{"formula": "Ba1 O6 Pb1 Sr1 Zr1", "sg": "#216", "xc": "MACE-MPA-0 (machine-learned potential)", "enthalpy of formation [eV atom⁻¹]": -2.59}
{"formula": "As6 Nb5", "sg": "#193", "xc": "PET-OMat-S (machine-learned potential)", "remark": "without LO-TO splitting", "ω_max(Γ) [cm-1]": 258}
{"formula": "rhombohedral bismuth iron oxide", "sg": "#161", "case": "-1% (10-10) biaxial strain", "xc": "GGA-PBE", "remark": "not the ground state", "total magnetic moment per atom [μB/atom]": 0.77, "experimental value": "BiFeO3 (perovskite): saturation moment per atom 0.01 μB (in a saturating field, 5 K, weak ferromagnetism of canted antiferromagnet, epitaxial film, SQUID magnetometry)"}
{"formula": "Mo2 Se5 Te3 W2", "sg": "#156", "case": "applied [11-20]–[1-100] shear of +2.4%", "xc": "PBE+D3(BJ)", "remark": "doubtful: the gap is so narrow that the bands may be inverted", "hole conductivity effective mass (directional harmonic mean) [m₀]": 1.173}
{"formula": "ZnSiN2", "sg": "R3m", "case": "+0.5% biaxial strain in the (0001) plane", "xc": "GGA-PBEsol", "strain energy [meV/atom]": 0.498, "average in-plane stress (σxx + σyy)/2 (tensile > 0) [GPa]": 2.020}
{"formula": "Hf3P2S3", "sg": "P-62m", "xc": "GGA-PBEsol", "enthalpy of formation [eV atom⁻¹]": -1.20}
{"formula": "As1 F1 Mg1 Zn1", "sg": "#156", "case": "at 6 GPa", "xc": "GGA-PBE", "mean atomic volume [A^3/atom]": 18.9}
{"formula": "YAgSi", "sg": "P-62m", "xc": "PET-OMat-S (machine-learned potential)", "enthalpy of formation [eV atom⁻¹]": -0.61}
{"formula": "Ge6 S2 Se3 Te1", "sg": "#8", "xc": "PET-OMAD-S (machine-learned potential)", "bulk modulus B [GPa]": 31}
{"formula": "manganese selenogallate", "sg": "#121", "xc": "PET-OMat-S (machine-learned potential)", "mean atomic volume [A^3/atom]": 25.5, "experimental value": "MnGa2Se4 (I-4): volume 24.76 Å³/atom (diffraction)"}
{"formula": "diarsenic tritelluride", "case": "freestanding sheet", "xc": "GGA-PBEsol", "mean distance to the closest neighbouring atom [Å]": 2.598, "height difference Δz between the highest and lowest atoms [Å]": 3.204, "lattice parameter a [Å]": 4.271, "lattice parameter b [Å]": 12.92, "mean Te-site bond distance (CN = 2) [Å]": 2.660}
{"formula": "Co4 Mo1 Ni2 Ta1", "sg": "#38", "case": "+0.8% (010) biaxial strain", "xc": "LDA", "total magnetic moment per atom [μB/atom]": 0.08}
{"formula": "Co1 Ni1 Ru1 Si6", "sg": "#156", "case": "at 5 GPa", "xc": "GGA-PBE", "DOS near EF (about ±0.2 eV) [states/eV per atom]": 0.353}
{"formula": "C1 N1 Zr2", "sg": "#166", "xc": "revTPSS", "avg. Fermi velocity vF [10⁵ m/s]": 8.372}
{"formula": "Al1 Ga1 N5 Sc3", "sg": "#8", "xc": "PET-OMAD-S (machine-learned potential)", "remark": "without LO-TO splitting", "ω_max(Γ) [cm-1]": 655}
{"formula": "SiGe3O8", "sg": "C2", "case": "+3% uniaxial strain along [100]", "xc": "GGA-PBEsol", "mean atomic volume [A^3/atom]": 15.0}
{"formula": "NdPd2Si2", "sg": "I4/mmm", "case": "+2.4% biaxial strain in the (001) plane, other dimensions held", "xc": "WC", "total magnetic moment per atom [μB/atom]": 0.68}
{"formula": "In3AlAs4", "sg": "R3m", "case": "+1.5% biaxial strain in the (0001) plane", "xc": "GGA-PBE", "mean atomic volume [A^3/atom]": 28.6}
{"formula": "V3Cu3O8", "sg": "R-3m", "xc": "PBE+U", "computed band gap on the k-point mesh, which may exceed the true gap (0 if below 0.1 eV) [eV]": 0.00}
{"formula": "Al2 In1 Sb3", "sg": "#156", "case": "at 4.5 GPa", "xc": "LDA", "CBM effective mass [m₀]": 0.32}
{"formula": "Al2 As1 Ga2 N3", "sg": "#156", "xc": "GGA-PBE", "lattice parameter a [Å]": 3.350, "c lattice constant [Å]": 11.35, "crystallographic density Dx [g/cm^3]": 4.672, "mean distance to the closest neighbouring atom [Å]": 1.993, "shortest Ga nearest-neighbour distance [Å]": 1.985, "longest Ga–neighbour distance in the first coordination sphere [Å]": 2.028}
{"formula": "Zr2NS", "sg": "P4/mmm", "xc": "SevenNet-0 (machine-learned potential)", "C44 [GPa]": 31.44, "isotropic Poisson ratio (VRH)": 0.377, "vL (polycrystal) [km/s]": 6.379, "polycrystalline transverse sound velocity [km/s]": 2.839, "Debye temperature from elastic wave velocities [K]": 387.8}
{"formula": "Bi1 Co1 Zr1", "sg": "#216", "case": "-1.5% [001] uniaxial strain, lateral dimensions fixed", "xc": "GGA-PBEsol", "remark": "without LO-TO splitting", "ω_max(Γ) [cm-1]": 231}
{"formula": "chromium(III) nitride", "sg": "#139", "xc": "LDA", "mean atomic volume [A^3/atom]": 8.1, "experimental value": "CrN (Fm-3m): volume 8.92 Å³/atom (diffraction)"}